Formula  Space group  System  Theory  Result  lab value
Pb3SeTe2  P-3m1  -  DFT (LDA)  elastic tensor component C33 73.64 GPa; elastic tensor component C44 50.41 GPa; νH 0.260; longitudinal wave speed cL in a polycrystal 3.314 km/s; vt (polycrystal) 1.888 km/s; elastic-constant Debye temperature TD 198.3 K  -
titanium disulfide  P-3m1  lattice fixed to that of HfS2  PBE+D3(BJ)  elastic tensor component C33 10.05 GPa; elastic tensor component C44 8.96 GPa; νH 0.043  -
GaAlP2  R3m  lattice fixed to that of GaAlAs2  DFT-PBE  elastic tensor component C33 110.6 GPa; elastic tensor component C44 38.93 GPa; νH 0.127; longitudinal wave speed cL in a polycrystal 6.003 km/s; vt (polycrystal) 3.924 km/s; elastic-constant Debye temperature TD 445.9 K  -
beta-sodium borohydride  P42/nmc  -  DFT-PBEsol  elastic tensor component C33 51.23 GPa; elastic tensor component C44 10.00 GPa; νH 0.270; longitudinal wave speed cL in a polycrystal 5.827 km/s; vt (polycrystal) 3.269 km/s; elastic-constant Debye temperature TD 529.3 K  -
In3P2As  I-4m2  -  PBE+D3(BJ)  elastic tensor component C33 87.51 GPa; elastic tensor component C44 39.89 GPa; νH 0.294; Vickers hardness predicted by an empirical model 4.493 GPa; longitudinal wave speed cL in a polycrystal 4.497 km/s; vt (polycrystal) 2.427 km/s  -
greenockite (cadmium sulphide)  -  -  DFT-PBEsol  elastic tensor component C33 95.47 GPa; elastic tensor component C44 15.03 GPa  C33 = 93.79 GPa (hexagonal, single crystal), C44 = 15.04 GPa (wurtzite)
sodium sulphide  P63/mmc  -  PBE+D4  elastic tensor component C33 33.46 GPa; elastic tensor component C44 19.60 GPa  -
Cu2InGaO4  P-3m1  -  DFT-PBEsol  elastic tensor component C33 414.2 GPa; elastic tensor component C44 22.61 GPa; νH 0.364; longitudinal wave speed cL in a polycrystal 5.674 km/s; vt (polycrystal) 2.624 km/s; elastic-constant Debye temperature TD 381.2 K  -
BaZn2B2  I4/mmm  -  DFT-PBE  elastic tensor component C33 93.14 GPa; elastic tensor component C44 43.56 GPa; intraband plasma frequency ωp (isotropic average) 4.834 eV; unscreened plasma energy in the basal plane 5.475 eV; intraband plasma energy for polarisation parallel to the c axis 3.188 eV; ⟨ρλ⟩ (orientational average) 13.58 10⁻¹⁶ Ω m²  -
SiGe  P3m1  -  optB88-vdW  elastic tensor component C33 159.4 GPa; elastic tensor component C44 50.15 GPa  -
HfZrC2  P4/mmm  lattice fixed to that of HfTiC2  DFT-r2SCAN  elastic tensor component C33 790.0 GPa; elastic tensor component C44 192.8 GPa; νH 0.239; longitudinal wave speed cL in a polycrystal 7.955 km/s; vt (polycrystal) 4.657 km/s; elastic-constant Debye temperature TD 682.9 K  -
alpha-germanium telluride  R3m  -  DFT (LDA)  elastic tensor component C33 64.15 GPa; elastic tensor component C44 46.81 GPa; νH 0.196; longitudinal wave speed cL in a polycrystal 3.864 km/s; vt (polycrystal) 2.377 km/s; elastic-constant Debye temperature TD 265.9 K  Poisson's ratio = 0.27 (resonant ultrasound spectroscopy at room temperature), longitudinal speed of sound = 2.98 km/s (polycrystal, 300 K, resonant ultrasound), transverse speed of sound = 1.74 km/s (polycrystal, 300 K, resonant ultrasound), Debye temperature = 166 K (calorimetric, low-temperature limit)
alpha-tin monoxide  P4/nmm  -  r2SCAN+rVV10  elastic tensor component C33 41.29 GPa; elastic tensor component C44 32.90 GPa; νH 0.228  -
Cu2InAlSe4  P-3m1  -  DFT-PBEsol  elastic tensor component C33 215.9 GPa; elastic tensor component C44 1.45 GPa; νH 0.403  -
GeSi4C5  I-4m2  lattice fixed to that of PbSi4C5  GFN1-xTB (tight binding)  elastic tensor component C33 273.8 GPa; elastic tensor component C44 148.9 GPa; νH 0.174; longitudinal wave speed cL in a polycrystal 9.671 km/s; vt (polycrystal) 6.074 km/s; elastic-constant Debye temperature TD 863.2 K  -
WMoN2  P63/mmc  -  DFT-PBEsol  elastic tensor component C33 822.1 GPa; elastic tensor component C44 225.7 GPa  -
Se  P3121  -  PBEsol+D3  elastic tensor component C33 107.0 GPa; elastic tensor component C44 47.78 GPa; νH 0.231; longitudinal wave speed cL in a polycrystal 3.690 km/s; vt (polycrystal) 2.181 km/s; elastic-constant Debye temperature TD 249.1 K  Se (amorphous): Poisson's ratio = 0.33, longitudinal speed of sound = 1.83 km/s, transverse speed of sound = 0.96 km/s (290 K); Se (phase not stated): Debye temperature = 150 K (calorimetric, at T about half the Debye temperature)
SrAlS2F  P4/mmm  -  DFT-PBEsol  elastic tensor component C33 169.9 GPa; elastic tensor component C44 56.24 GPa  -
Tl2InGaSe4  I-42m  -  DFT-PBEsol  elastic tensor component C33 84.15 GPa; elastic tensor component C44 13.61 GPa; νH 0.295; longitudinal wave speed cL in a polycrystal 2.686 km/s; vt (polycrystal) 1.448 km/s; elastic-constant Debye temperature TD 162.2 K  -
CdI2-type MgI2  P-3m1  -  DFT (LDA)  elastic tensor component C33 25.15 GPa; elastic tensor component C44 7.09 GPa; νH 0.256  -
LiNaTa2O6  P4/mmm  -  DFT-PBE  elastic tensor component C33 446.0 GPa; elastic tensor component C44 70.74 GPa; νH 0.270; longitudinal wave speed cL in a polycrystal 7.231 km/s; vt (polycrystal) 4.057 km/s; elastic-constant Debye temperature TD 578.9 K  -
wurtzite gallium phosphide  -  -  DFT-PBEsol  elastic tensor component C33 189.3 GPa; elastic tensor component C44 42.46 GPa; νH 0.245; Vickers hardness predicted by an empirical model 7.900 GPa; longitudinal wave speed cL in a polycrystal 6.098 km/s; vt (polycrystal) 3.544 km/s  GaP (F-43m): Poisson's ratio = 0.31 (single crystal), longitudinal speed of sound = 6.3 km/s, transverse speed of sound = 3.75 km/s; GaP (zincblende, F-43m): Knoop hardness = 964 kgf/mm²
AgScF4  R-3m  -  DFT-PBE  elastic tensor component C33 107.5 GPa; elastic tensor component C44 29.58 GPa  -
KGaF4  I-4m2  -  DFT-PBE  elastic tensor component C33 25.47 GPa; elastic tensor component C44 4.66 GPa  -
Y2GaN3  I4/mmm  on the lattice of Y2InN3  DFT-PBEsol  elastic tensor component C33 168.2 GPa; elastic tensor component C44 102.0 GPa  -
InGaN2  P3m1  -  PBE+D4  elastic tensor component C33 293.8 GPa; elastic tensor component C44 58.03 GPa; νH 0.297; Vickers hardness predicted by an empirical model 10.43 GPa; longitudinal wave speed cL in a polycrystal 6.094 km/s; vt (polycrystal) 3.274 km/s  -
Ga2AlAs3  P3m1  -  DFT-PBE  elastic tensor component C33 132.1 GPa; elastic tensor component C44 35.76 GPa  -
α-magnesium antimonide  -  -  DFT-r2SCAN  elastic tensor component C33 86.19 GPa; elastic tensor component C44 15.84 GPa; νH 0.318; longitudinal wave speed cL in a polycrystal 4.223 km/s; vt (polycrystal) 2.183 km/s; elastic-constant Debye temperature TD 245.1 K  longitudinal speed of sound = 3.79 km/s, transverse speed of sound = 1.98 km/s, Debye temperature = 241 K (single crystal, calorimetric, T^3 term of low-temperature heat capacity)
CdZnS2  R3m  -  DFT-PBEsol  elastic tensor component C33 123.3 GPa; elastic tensor component C44 20.60 GPa; νH 0.344; longitudinal wave speed cL in a polycrystal 4.664 km/s; vt (polycrystal) 2.277 km/s; elastic-constant Debye temperature TD 272.1 K  -
Sc2GaAlO6  R3  on the lattice of In2GaAlO6  DFT-PBEsol  elastic tensor component C33 258.4 GPa; elastic tensor component C44 71.88 GPa; νH 0.283; longitudinal wave speed cL in a polycrystal 7.913 km/s; vt (polycrystal) 4.352 km/s; elastic-constant Debye temperature TD 652.0 K  -
BaCl2  P-62m  -  DFT-r2SCAN  elastic tensor component C33 53.20 GPa; elastic tensor component C44 17.80 GPa  -
RePt2Ni  P4/mmm  -  DFT-PBEsol  elastic tensor component C33 445.4 GPa; elastic tensor component C44 114.9 GPa; intraband plasma frequency ωp (isotropic average) 6.145 eV; unscreened plasma energy in the basal plane 6.115 eV; intraband plasma energy for polarisation parallel to the c axis 6.205 eV; ⟨ρλ⟩ (orientational average) 5.067 10⁻¹⁶ Ω m²  -